Simulation summary

| formula | space group | case | functional | remark | result | experiment |
|---|---|---|---|---|---|---|
| wurtzite SiGe | P63mc | - | PBEsol on HSE06 bands with spin–orbit coupling | - | direction-averaged μ_e at 300 K 346.6 cm²/Vs; in-plane (basal) electron mobility at 300 K 442.6 cm²/Vs; c-axis electron mobility μ_n (300 K) 154.7 cm²/Vs | - |
| orthorhombic Zr4Ta4SiGe3 | Amm2 | - | r2SCAN | - | formation energy per atom -0.73 eV atom⁻¹ | - |
| Tl4CuAg3S4 | I-42m | - | rVV10 | - | frequency of the highest optical mode at Γ in the computed cell 217.2 cm⁻¹ | - |
| TiGeN2O | Cc | - | r2SCAN | - | average electronic part of the relative permittivity 4.584; orientationally averaged refractive index in the long-wavelength limit 2.141 | - |
| rhombohedral AgAlSe2 | R-3m | - | evGW0@r2SCAN | - | calculated minimum direct energy gap 2.655 eV | AgAlSe2 (I-42d): band gap 2.7 eV (powder, diffuse reflectance) |
| monoclinic Mg3Nb2O8 | C2/m | uniaxial [001] strain of -3% | LDA | - | cell volume per atom 11.3 Å3/atom | - |
| triclinic In3GaS2Se4 | P1 | - | r2SCAN | - | cell volume per atom 27.8 Å3/atom | - |
| hexagonal RuAg3 | P-6m2 | - | PBEsol | doubtful | magnetic moment per atom 0.15 μ_B/atom | - |
| Ti2PtNiGe2 | R3m | +2% uniaxial strain along [0001] | DD-r2SCANH | - | calculated band gap 1.01 eV | - |
| tetragonal TaNO | I41md | - | TASK | - | calculated minimum direct energy gap 2.821 eV | TaNO (C2/m): smallest direct gap 2.59 eV (powder, optical) |
| Cd2SSe | I41/amd | at 2 GPa | WC | - | near-Fermi-level density of states (DOS, window half-width ≈ 0.2 eV) 0.212 states/eV per atom | - |
| orthorhombic HZnOF | Pnma | +1.5% shear deformation between [100] and [010] | PBEsol | - | lowest optical phonon frequency at Γ (imaginary shown as negative) 64.02 cm⁻¹ | - |
| trigonal Fe2Co3Sn | P-3m1 | - | SevenNet-l3i5 (machine-learned potential) | - | elastic stiffness coefficient c11 257.1 GPa; elastic stiffness coefficient c12 135.6 GPa; elastic stiffness coefficient c13 110.5 GPa; elastic stiffness coefficient c33 270.7 GPa; elastic stiffness coefficient c44 18.73 GPa | - |
| tetragonal TaTe4 | P4/mcc | - | PET-OMAD-S (machine-learned potential) | without LO-TO splitting | highest phonon wavenumber at q = 0 (without LO–TO splitting) 180 cm⁻¹ | - |
| LaCoH6 | R-3m | -1.5% biaxial strain in the (0001) plane | r2SCAN | - | static dielectric constant κ 23.4 | - |
| Ti2PtAu | Cmmm | - | HISS | - | near-Fermi-level density of states (DOS, window half-width ≈ 0.2 eV) 0.697 states/eV per atom; average band velocity magnitude at E_F 4.784 10⁵ m/s | - |
| hexagonal Sc3IrIn2Al3 | P-62m | - | PET-OMAD-S (machine-learned potential) | - | lowest optical phonon frequency at Γ (imaginary shown as negative) 100.5 cm⁻¹ | - |
| monoclinic Ga2In2N3As | Cm | - | HSE06 | - | calculated band gap 0.00 eV | - |
| Ba2SrSnSe3S | Pm | - | HSE06 | without LO-TO splitting | highest phonon wavenumber at q = 0 (without LO–TO splitting) 198 cm⁻¹ | - |
| Ga3Al2P5 | I-4m2 | - | PBEsol | - | cell volume per atom 20.2 Å3/atom | - |
| orthorhombic SrLiZn2Ga | Imm2 | - | LDA | - | cell volume per atom 19.3 Å3/atom | - |
| rhombohedral La2LuAlS6 | R3 | - | DD-RSH-CAM | - | calculated band gap 3.35 eV | - |
| Ni5AuSn2 | Amm2 | - | PBEsol | - | formation energy per atom -0.14 eV atom⁻¹ | - |
| Mg2PtPd | Cmmm | - | TM | - | near-Fermi-level density of states (DOS, window half-width ≈ 0.2 eV) 0.221 states/eV per atom; average band velocity magnitude at E_F 10.22 10⁵ m/s | - |
| orthorhombic Mo2MnVPt4 | Cmmm | - | N12 | - | cell volume per atom 14.3 Å3/atom | - |
| tetragonal ScSbO4 | I41/a | - | AM05 | doubtful: it includes the strain energy of another functional's geometry | formation energy per atom -2.16 eV atom⁻¹ | - |
| Cu7Si | Fm-3m | +0.5% uniaxial strain along [110] | HSE06 | - | near-Fermi-level density of states (DOS, window half-width ≈ 0.2 eV) 0.224 states/eV per atom; total energy per atom referenced to zero strain 0.149 meV per atom; uniaxial stress (tension positive) 0.781 GPa | - |
| rhombohedral LaFeO3 | R-3c | - | BEEF-vdW | doubtful | cell volume per atom 12.0 Å3/atom | LaFeO3 (Pnma): volume 12.11 Å³/atom (diffraction) |
| orthorhombic Sc2ZrIn | Pmmm | - | WC | doubtful: the average over energy may be far from the value at the Fermi level itself, and can even change the other way | near-Fermi-level density of states (DOS, window half-width ≈ 0.2 eV) 1.144 states/eV per atom | - |
| A15 Nb3Au | - | biaxially strained by +1% in the (110) plane, cell otherwise fixed | r2SCAN | without LO-TO splitting | highest phonon wavenumber at q = 0 (without LO–TO splitting) 204 cm⁻¹ | - |
| rhombohedral TiTaRe2Mo4 | R-3m | - | r2SCAN | - | near-Fermi-level density of states (DOS, window half-width ≈ 0.2 eV) 0.404 states/eV per atom | - |
| cubic BaAu3Si | Pm-3m | - | HSE06 | doubtful: it includes the strain energy of another functional's geometry | formation energy per atom -0.46 eV atom⁻¹ | - |